Calculated properties

Q: What does DFT (r2SCAN) give for InGaTe (P3m1) (remark: without LO-TO splitting)?
A: The top optical phonon is 134 cm⁻¹.

Q: What does EAM (force field) give for Co4CuAgAl2 (Cmmm, No. 65) (+3% (001) biaxial strain) (remark: without LO-TO splitting)?
A: The top optical phonon is 332 cm⁻¹.

Task: estimate the DFT (r2SCAN) result for Cd2BiSbO6 (R-3, No. 148).
Answer: hole mass (harmonic mean over directions) 1.346 m_e

Task: estimate the DFT (PBEsol) result for K2GeClBr3 (Immm, No. 71) (remark: without LO-TO splitting).
Answer: top optical phonon 132 cm⁻¹

Task: estimate the rev-vdW-DF2 result for aluminum monotelluride (Fmm2, No. 42).
Answer: energy of formation -0.38 eV per atom

Q: What does RS-DDH give for lanthanum ditelluride (C2/m, No. 12)?
A: The theoretical band gap is 0.91 eV.

Task: estimate the DFT (PBEsol) result for MgScPtZn (F-43m).
Answer: theoretical band gap 0.00 eV

Q: What does DFT-LDA give for TlZnF3 (Pm-3m, No. 221)?
A: The bulk modulus is 99 GPa.

Q: What does PET-OMAD-S (machine-learned potential) give for Ga4Al3As3Sb4 (R3m, No. 160)?
A: The energy of formation is -0.19 eV per atom.

Q: What does DFT (PBEsol) give for BeZnSi2As4 (I-42m)?
A: The bulk modulus is 79 GPa.

Q: What does DFT (r2SCAN) give for In2Al2SbAs3 (Cm)?
A: The hole mass (harmonic mean over directions) is 0.153 m_e.

Task: estimate the revTPSS result for pyrochlore Lu2V2O7.
Answer: density of states within about 0.4 eV of the Fermi level 0.302 states/eV per atom, spin polarisation near the Fermi level 99.31 % and largest spin moment on one atom 0.982 μB
As measured, it has an ordered moment of 0.95 μB (powder, for V, 5 K, SQUID saturation moment per V).

Task: estimate the LAK result for ScAuO2 (P63/mmc, No. 194) ((0001) plane strained biaxially by +1%, remaining dimensions unchanged).
Answer: hole mass (harmonic mean over directions) 0.669 m_e

Task: estimate the PET-OMat-S (machine-learned potential) result for Nb7Mo (P4/mmm, No. 123).
Answer: elastic constant C11 194.2 GPa, elastic constant C12 195.8 GPa, elastic constant C13 149.3 GPa, elastic constant C33 237.0 GPa and elastic constant C44 -0.59 GPa

Task: estimate the DFT (r2SCAN) result for ScCo2Al (Fm-3m, No. 225).
Answer: energy of formation -0.45 eV per atom

Q: What does vdW-DF-cx give for Mg3CdHgSeTe4 (Cm, No. 8)?
A: The volume is 32.7 Å³ per atom.

Task: estimate the DFT (r2SCAN) result for SrZnInGa2 (C2, No. 5).
Answer: density of states within about 0.4 eV of the Fermi level 0.289 states/eV per atom

Task: estimate the hybrid DFT (HSE06) result for YHfZr2 (P4/mmm, No. 123).
Answer: theoretical band gap 0.00 eV

Task: estimate the hybrid DFT (HSE06) result for Pd2Pt2Al (C2/m, No. 12).
Answer: elastic Debye temperature 230.5 K

Task: estimate the DFT (r2SCAN) result for Ir2Si (P-62m, No. 189).
Answer: density of states within about 0.2 eV of the Fermi level 0.833 states/eV per atom

Q: What does PET-OMAD-S (machine-learned potential) give for Nb2MoAu (P4/mmm, No. 123)?
A: The energy of formation is -0.12 eV per atom.

Task: estimate the DFT (PBEsol) result for CsNaCdS2 (I-4m2, No. 119).
Answer: elastic Debye temperature 193.8 K

Task: estimate the hybrid DFT (HSE06) result for Th3P4-type hafnium(IV) nitride.
Answer: theoretical smallest direct gap 1.946 eV
Experiment gives it a band gap of 2.05 eV (soft X-ray absorption and emission spectroscopy).

Q: What does DFT-LDA give for Ag2ZnSiS4 (I-4)?
A: The volume is 19.6 Å³ per atom.

Task: estimate the DFT (r2SCAN) result for Fe6SnGe (P4/mmm, No. 123).
Answer: lowest optical phonon at the zone centre (negative if imaginary) 123.0 cm⁻¹

Task: estimate the MVS result for MgZnHg4S5Se (Cm, No. 8).
Answer: theoretical band gap 1.34 eV

Q: What does N12-SX give for In4GaP5 (I-4, No. 82) (uniaxial strain ε = -3% along [100])?
A: The theoretical smallest direct gap is 1.718 eV.
Measurements on unstrained Ga0.2In0.8P (alloy, F-43m) find a band gap of 1.54 eV (single crystal, 300 K, direct, absorption).

Task: estimate the SCAN+rVV10 result for fluorite-type germania.
Answer: energy relative to the Pa-3 structure 525.7 meV/atom

Q: What does DFT-LDA give for Tl2ICl (Amm2, No. 38) (-1% (001) biaxial strain)?
A: The volume is 31.1 Å³ per atom.

Task: estimate the DFT (PBEsol) result for NaLiBe2P2 (P-3m1, No. 164) (remark: without LO-TO splitting).
Answer: top optical phonon 676 cm⁻¹

Q: What does r2SCAN+SOC give for CsRbThSrS4 (P2/m, No. 10)?
A: The energy of formation is -2.10 eV per atom.

Q: What does DFT (PBEsol) give for CrGeS2 (R-3m, No. 166) (remark: not the ground state)?
A: The lowest optical phonon at the zone centre (negative if imaginary) is 32.05 cm⁻¹.